Computed values

formula, symmetry, case, theory, remark, formation energy [eV/atom], experiment
Mg3H2Cl4, I4/mmm, -, revPBE+D3(BJ), doubtful: it includes the strain energy of another functional's geometry, -1.15, -
Sn2GeTeSe5, -, 2D form, MACE-MPA-0 (machine-learned potential), -, -0.23, -
scheelite-type silver perrhenate, -, -, MACE-MPA-0 (machine-learned potential), -, -1.43, formation enthalpy -735.8 kJ/mol (evaluated thermochemical data)
TiHfGe2Si2, #5, -, DFT (PBEsol), doubtful: it includes the strain energy of another functional's geometry, -0.54, -
Y4C4I3Br, -, sheet, DFT (PBEsol), -, -1.07, -
PdNiAlBi, Pmn21, -, PET-OMat-S (machine-learned potential), -, -0.33, -
ordered Hf0.5Ti0.5Si2, #13, -, DFT (PBEsol), -, -0.63, -
HgMg5STe5, #8, -, DFT (PBE), doubtful: it includes the strain energy of another functional's geometry, -0.82, -